Computed values

Ba2BiFeS5 [Pnma] / DFT (r2SCAN) / volume: 27.2 Å³ per atom [experiment: volume = 26.52 Å³/atom (293 K, diffraction)]
ilmenite NaBiO3, based on the r2SCAN crystal structure / DD-r2SCANH with spin-orbit coupling / calculated least direct gap: 3.67 eV
NaCl-type LaN / optB86b-vdW / longitudinal speed of sound: 5.66 km/s / transverse speed of sound: 3.19 km/s / Debye temperature: 400 K [experiment: Debye temperature = 300 K (calorimetric)]
CsSbS2 [P2_1/c] / HSEsol / calculated band gap: 2.64 eV
rock-salt KH / DFT (r2SCAN) / formation energy: -0.29 eV per atom [experiment: formation enthalpy = -57.86 kJ/mol]
BaY2CuO5 [Pnma] / PBE0 / spin moment of Cu: 0.71 μB [experiment: ordered moment = 0.55 μB (orthorhombic Pnma, for Cu, neutron diffraction)]
beta-LiGaO2 / DFT (r2SCAN) / volume: 10.8 Å³ per atom [experiment: volume = 10.75 Å³/atom (diffraction)]
SrFe2As2 [I4/mmm] / revPBE / spin moment of Fe: 2.13 μB [experiment: ordered moment = 0.94 μB (for Fe)]